Simulation summary

BiCu3O2(SeO3)2Cl francisite by RPBE => spin moment of Cu 0.58 μB
TmPt2 (Fd-3m) by RPBE => lattice constant a 7.697 Å; vs experiment: a = 7.556 Å (diffraction)
RbPb2Cl5 (P21/c) by RPBE => volume 39 Å³ per atom
orthorhombic Ni2Si by HSEsol => lattice constant a 5.015 Å, lattice constant b 3.619 Å, lattice constant c 6.886 Å; vs experiment: a = 5.009 Å (powder, X-ray diffraction, on the paper's own axes)
InAs by r2SCAN+D3 => TO phonon at Γ 214 cm⁻¹; vs experiment: zone-centre TO phonon = 218.1 cm⁻¹
chalcopyrite ZnSnAs2 (I-42d), using the r2SCAN-rVV10 relaxed structure by HSE06 with spin-orbit coupling => theoretical least direct gap 0.64 eV; vs experiment: band gap = 0.75 eV
hcp Sc (P63/mmc) by DFT-PBEsol => bulk modulus 58 GPa; vs experiment: bulk modulus = 56 GPa (polycrystal, 298 K)
HfB2O5 (P21/c) by optB86b-vdW => elastic constant C33 441 GPa, elastic constant C44 151 GPa, elastic constant C66 132 GPa